With PBE, we obtain for an Ag atom occupying a Na lattice site (Ag<sub>Na</sub>) in NaMo<sub>3</sub>S<sub>3</sub> in P6<sub>3</sub>/m, #176 (substituted fraction x = 1/4) a lattice constant a of 8.427 Å, a lattice constant c of 4.435 Å, a mean distance from the doped site to its 12 nearest neighbours of 3.291 Å and a change in volume per atom of -2.168 %.
Calculations on Sr<sub>3</sub>Sc<sub>2</sub>Cu<sub>2</sub>O<sub>5</sub>S<sub>2</sub> in I4/mmm, #139 with PBEsol yield a lattice constant a of 4.051 Å and a lattice constant c of 25.62 Å. As measured, it has a = 4.07, c = 26.02 Å (powder X-ray diffraction).
With PBEsol, we obtain for a Pb atom occupying an In lattice site (Pb<sub>In</sub>) in zincblende InAs in F-43m, #216 (25% Pb doping) a lattice constant a of 6.204 Å, a mean distance from the doped site to its 4 nearest neighbours of 2.780 Å and a change in volume per atom of 5.658 %.
Calculations on Sb substituting for Bi (site 3 of 4) in Bi4Se3Te3 in Cm (1 in 12) with rVV10 yield a lattice constant a of 7.534 Å, a lattice constant b of 4.349 Å, a lattice constant c of 20.18 Å, a mean distance from the doped site to its 6 nearest neighbours of 3.088 Å and a change in volume per atom of -0.438 %.
Calculations on a two-dimensional (2D) nanosheet of VCl<sub>3</sub> with PBEsol yield a lattice constant a of 5.923 Å and a height between the outermost atoms of 2.700 Å.
Calculations on La2FeCoSi2 in P-4m2 with PBE yield a lattice constant a of 4.032 Å and a lattice constant c of 7.400 Å.
With r2SCAN, we obtain for InAlMgO4 in R3m a lattice constant a of 3.280 Å, a lattice constant c of 25.11 Å, a density of 4.900 g/cm³, a mean distance to the nearest neighbour of 1.939 Å and a mean distance from In to its 6 nearest neighbours of 2.186 Å.
With PBE+D3(BJ), we obtain for an As atom occupying a Se lattice site (As<sub>Se</sub>) in skippenite (Bi<sub>2</sub>Se<sub>2</sub>Te) (25% As doping) a lattice constant a of 4.187 Å, a mean distance from the doped site to its 3 nearest neighbours of 2.823 Å and a change in volume per atom of -2.263 %.